{"compound": "Ra₃ScRhO₆", "space_group": "C2/m, no. 12", "system": "(100) surface plane", "method": "DFT (r2SCAN)", "E_vac − E_VBM [eV]": 2.65}
{"compound": "Ca₃Bi₂Cl₁₂", "space_group": "P312, no. 149", "method": "r2SCAN+rVV10", "heat of formation [eV/atom]": -2.03}
{"compound": "SmNi₄Sn", "space_group": "Cmmm, no. 65", "method": "DFT (r2SCAN)", "heat of formation [eV/atom]": -0.35}
{"compound": "negatively charged NV center with three side-site silicon atoms in diamond strained by (+2%, +2%, 0%) with carbon-13 at 0.5% and silicon-29 at 10% abundance", "method": "r2SCAN broken-symmetry total energies", "singlet–triplet gap (ES − ET) [eV]": 0.26}
{"compound": "Cs₂Cu₅Au₁₂", "space_group": "R3̄m, no. 166", "system": "(101̄1) surface plane", "method": "DFT-PBE", "surface energy per unit area [J/m^2]": 0.38}
{"compound": "HgIn2S4", "space_group": "P21/m", "method": "r2SCAN+rVV10", "computed Eg [eV]": 0.97, "experiment": "HgIn2S4 (spinel, Fd-3m): band gap = 2.0 eV (300 K, direct, optical)"}
{"compound": "BAs with 20% BP, doped with 10^18.73 cm⁻³ Be, grown at 900 °C with anion share 0.5", "method": "Our DFT code (r2SCAN)", "log₁₀ of the hole density in cm⁻³": 18.71, "acceptor level above the valence band maximum [eV]": 0.0516, "log₁₀ solid solubility (cm⁻³)": 19.35, "solute supersaturation Δμ [eV]": -0.284}
{"compound": "CdSO₄", "space_group": "P6₂22, no. 180", "method": "DFT (r2SCAN)", "net spin moment [μB per atom]": 0.00}
{"compound": "cubic LaCoO₃", "system": "element: O, temperature: 1200, vacancies: 2", "method": "PET-MAD, by classical dynamics", "remark": "an upper limit", "log₁₀ Dtr of O (or upper bound) at 1200 K for a vacancy fraction of 2% on its sublattice (universal-potential MD) [cm²/s]": -7.94, "log10 partial ionic conductivity of oxygen at 1200 K with 2% of O sites unoccupied (MD with a universal ML force field, value or upper bound) [S/cm]": -2.44}
{"compound": "AlOF", "space_group": "Pmn21", "method": "DFT (r2SCAN)", "computed direct band gap [eV]": 5.40}
{"compound": "+0.3%-strained heterostructure on GaN with the barrier sequence (AlN)_13(GaN)_1, a top contact of TiC and In incorporated in channel plane 4", "method": "Our DFT code (PBE)", "remark": "planes in order from the GaN", "2DEG sheet density [10¹²/cm²]": 18.7, "average barrier height [eV]": 2.23, "lowest buckling distance among the nitride planes [angstrom]": 0.57, "two-dimensional electron gas (2DEG) depth [angstrom]": 7.91, "intersubband energy separation ΔE [eV]": 0.971}
{"compound": "Li2SrGe", "space_group": "Pmmn", "system": "(111) surface", "method": "DFT-PBE", "work function φ [eV]": 3.03}
{"compound": "HfSnS₄", "space_group": "P3̄m1, no. 164", "method": "r2SCAN+rVV10", "theoretical density [g/cm^3]": 5.18, "E_hull (compound itself excluded from the hull) [meV atom⁻¹]": 0, "cohesive energy of the solid [eV/atom]": 4.91}
{"compound": "SrAu2", "space_group": "Imma", "system": "(011) surface", "method": "DFT-PBE", "surface energy per unit area [J/m^2]": 0.51}
{"compound": "V₂WO₈", "space_group": "Cm, no. 8", "method": "DFT (r2SCAN)", "net spin moment [μB per atom]": 0.00}
{"compound": "MgBrCl", "space_group": "P3̄m1, no. 164", "method": "r2SCAN+rVV10", "static dielectric constant ε0": 5.3}
{"compound": "EuNiSi₂", "space_group": "Cmcm, no. 63", "method": "DFT (r2SCAN)", "theoretical density [g/cm^3]": 6.45, "E_hull (compound itself excluded from the hull) [meV atom⁻¹]": -24, "cohesive energy of the solid [eV/atom]": 4.74, "density of states at the Fermi level [per eV per atom]": 0.57}
{"compound": "Y2O2Te", "space_group": "P-3m1", "method": "DFT (r2SCAN)", "net spin moment [μB per atom]": 0.00}
{"compound": "BaGaSnH", "space_group": "P3m1, no. 156", "method": "hybrid DFT (HSE06)", "computed Eg [eV]": 0.90}
{"compound": "ZrCuSn", "space_group": "Pnma, no. 62", "system": "(101) surface plane", "method": "DFT (r2SCAN)", "remark": "on (101), nearest to Cu and Zr", "CH₄ dissociated-state energy with the fragments next to each other (r2SCAN meta-GGA) [eV]": -0.60}
{"compound": "Sr3MgZrO6", "space_group": "R-3c", "method": "DFT (r2SCAN)", "theoretical density [g/cm^3]": 5.16, "E_hull (compound itself excluded from the hull) [meV atom⁻¹]": 41, "cohesive energy of the solid [eV/atom]": 5.93}
{"compound": "BiSbBr₄Cl₂", "space_group": "C2, no. 5", "system": "(021) surface plane", "method": "optB86b-vdW", "surface energy per unit area [J/m^2]": 0.20}
{"compound": "dolomite (CaMg(CO₃)₂)", "method": "a hybrid's calculation of manganese's light (HSE06 ΔSCF on r2SCAN+U's structure, scaled to measurement)", "Eem(Mn²⁺) [eV]": 1.83}
{"compound": "Rb2GeF6:Mn⁴⁺ at 6 GPa", "method": "Our DFT code and PySCF (periodic CASCI)", "⁴A_2g → ²E_g excitation energy [eV]": 1.800, "Stokes shift of the ⁴T_2 state [eV]": 0.408, "emission energy Eem [eV]": 1.800}